When the (010) surface of Al2Se3 [Cc] (6.7 Å film) is calculated with GGA-PBEsol, the calculated band gap E_g is 1.9 eV. Experimentally, bulk Al2Se3 (Cc) has a band gap of 3.1 eV.